With DFT-r2SCAN, we obtain for cobalt disilicide (CoSi₂) [I4/mcm] a volume of 11.8 Å³ per atom. Measurements on CoSi2 (Fm-3m) find a volume of 12.87 Å³/atom (diffraction).
Calculations on B4 Fe1 W1 [Immm] with PET-OMat-S (machine-learned potential) (remark: without LO-TO splitting) yield a highest zone-center phonon frequency of 885 cm⁻¹.
Calculations on LaLuSi2O7 [C2] (on the lattice of YLuSi2O7) with DFT-r2SCAN yield a mean distance to the nearest neighbour of 1.725 Å and a mean distance from the La site to its 6 nearest neighbours of 2.395 Å.
With HISS, we obtain for Au1 Mo1 Zr2 [Fm-3m] (+3% biaxial strain in the (001) plane) a volume of 19.5 Å³ per atom.
Calculations on CdI2-type SiS2 [P-3m1] (+2.25% uniaxial strain along [11-20]) with r2SCAN+rVV10 yield a volume of 18.5 Å³ per atom. As measured, unstrained SiS2 (I-42d) has a volume of 21.34 Å³/atom (diffraction).
With TPSS, we obtain for H1 N1 Ti1 [F-43m] (+1.5% shear strain between [001] and [110]) a calculated smallest direct gap of 0.722 eV.
Calculations on ZrAl3-type Pd₃In [I4/mmm] (+1% uniaxial strain along [001]) with DFT-PBEsol yield a density of states within about 0.2 eV of the Fermi level of 0.498 states/eV per atom, an energy relative to the unstrained cell of 0.354 meV/atom and a uniaxial stress, positive in tension of 0.722 GPa.
Calculations on Al2 As3 In3 P2 [R3m] with PET-OMat-S+D3(BJ) (machine-learned potential) yield a formation energy of -0.26 eV per atom.
Calculations on Ge1 Ni1 Pt1 Si1 [Pmn2₁] with DFT-PBEsol yield a resistivity at 300 K of 18.5 μΩ cm.
With DFT-r2SCAN, we obtain for Ag1 N2 Na1 O6 [R-3] an energy of mixing from NaNO3 and AgNO3 in the R-3c structure of -1.703 meV/atom.
With DFT-PBEsol, we obtain for B2NP [P-4m2] (remark: doubtful: the gap is so narrow that the bands may be inverted) a mean electron effective mass of 0.23 electron masses.
Calculations on Cd4 Mg1 Se3 Te2 [R3m] with DFT-HSE06 yield a volume of 31.0 Å³ per atom.
With evGW0@r2SCAN, we obtain for wurtzite ZnTe [P63mc] (+2.4% biaxial strain in the (0001) plane) a calculated band gap of 2.28 eV. Measurements on ZnTe (P63mc) find a band gap of 2.3 eV (nanostructure, micro-photoluminescence of single nanowires at room temperature).
With SevenNet-l3i5 (machine-learned potential), we obtain for Ga1 Ti1 Zn1 [P-6m2] a volume of 15.6 Å³ per atom.
With r2SCAN+D4, we obtain for Au2AlBSe4 [I-4] (remark: doubtful) a mean electronic relative permittivity of 9.679 and a long-wavelength refractive index (mean over directions) of 3.111.
With HLE17, we obtain for Co2 Nb1 Si2 Ta1 [P-4m2] a calculated band gap of 0.87 eV.
Calculations on Hg1 Mg1 O2 [R-3m] with DFT-r2SCAN (remark: doubtful: two programs disagree under PBEsol) yield a birefringence (extraordinary less ordinary index) of 0.261.
With DFT-r2SCAN, we obtain for Cd1 Cs1 Ga1 Hg1 Se4 [C2] a hole mass (harmonic mean over directions) of 1.219 m_e and a highest zone-centre vibration of the computed cell of 255.4 cm⁻¹.
Calculations on Mg1 O4 Sr1 [C2] with DFT-r2SCAN yield a mean electron effective mass of 1.47 electron masses.
Calculations on Fe2Ni2Al [R-3m] with TM yield a density of states within about 0.2 eV of the Fermi level of 0.909 states/eV per atom, a spin polarisation near the Fermi level of -53.31 % and a largest spin moment on one atom of 2.475 μB.
With DFT-r2SCAN, we obtain for Ge2 S3 Se1 Sn2 [R3m] (remark: doubtful: it relaxed to a cell whose proportions differ from the given one's by over 8%; without LO-TO splitting) a highest zone-center phonon frequency of 268 cm⁻¹.
With DFT-HSE06, we obtain for C4 Fe1 O4 [Ibam] a calculated smallest direct gap of 3.261 eV.
Calculations on Hg3 Mg1 S4 [P3m1] with PET-OMat-S (machine-learned potential) yield an elastic constant C44 of 15.62 GPa, a Poisson's ratio (Hill average) of 0.349, a longitudinal speed of sound in a polycrystal of 3.482 km/s, a transverse speed of sound in a polycrystal of 1.677 km/s and an elastic Debye temperature of 189.5 K.
Calculations on Al2 In1 P3 [P3m1] (+1% biaxial strain in the (0001) plane) with revM06 yield a calculated band gap of 3.35 eV.
Calculations on hcp indium with DFT (LDA) yield a volume of 24.6 Å³ per atom. When In (I4/mmm) is measured, the volume is 26.02 Å³/atom (diffraction).
Calculations on NaGaH4 [F-43m] with HISS yield a volume of 13.6 Å³ per atom. Experiment gives NaGaH4 (Cmcm) a volume of 13.32 Å³/atom (diffraction).
With DFT-HSE06, we obtain for Cu1 Ni1 Pd1 Si1 [I-4m2] a density of states within about 0.2 eV of the Fermi level of 0.317 states/eV per atom and a mean Fermi velocity of 8.156 10⁵ m/s.
With rVV10, we obtain for TeAsCl [P63mc] a hole mass (harmonic mean over directions) of 0.607 m_e, a shear modulus (Hill average) of 18.40 GPa, a Young's modulus (Hill average) of 46.75 GPa, an elastic constant C11 of 70.33 GPa and an elastic constant C12 of 24.56 GPa.
With DFT-r2SCAN, we obtain for Ga2AlP3 [P63mc] a lowest optical phonon at the zone centre (negative if imaginary) of 50.64 cm⁻¹, a mean lattice thermal conductivity at 300 K of 58.34 W/(m K), a lattice thermal conductivity across the c axis at 300 K of 65.08 W/(m K), a lattice thermal conductivity along the c axis at 300 K of 44.87 W/(m K) and a mean lattice thermal conductivity at 300 K with a single isotope of each element of 60.12 W/(m K).
With DFT (LDA), we obtain for TeAsBr [P3m1] a hole mass (harmonic mean over directions) of 0.536 m_e, a shear modulus (Hill average) of 20.72 GPa, a Young's modulus (Hill average) of 51.75 GPa, an elastic constant C11 of 83.11 GPa and an elastic constant C12 of 21.37 GPa.
Calculations on SrCdF4 [Cmc21] with DFT-PBEsol yield a formation energy of -2.99 eV per atom.
With r2SCAN+D4, we obtain for Bi1 S1 Sb1 Se1 Te1 [Cm] (+2% biaxial strain in the (100) plane) an energy relative to the unstrained cell of 5.079 meV/atom and a mean in-plane stress, positive in tension of 1.293 GPa.